Crystal	Space group	System	lab value	Method	Result
B2 CuPd	-	-	formation enthalpy -25.3 kJ/mol, or -0.131 eV/atom	optB88-vdW	ΔEf -0.11 eV atom⁻¹
CaVB4	P6/mmm	on the lattice of CaNbB4	-	GGA-PBEsol	DOS within ~0.2 eV of EF 0.424 states/eV per atom; orientationally averaged unscreened plasma frequency 3.891 eV; Drude plasma frequency for light polarized in the basal plane 4.319 eV; c-axis Drude plasma frequency 2.846 eV; ⟨ρλ⟩ (orientational average) 12.54 10⁻¹⁶ Ω m²; basal-plane ρλ 10.65 10⁻¹⁶ Ω m²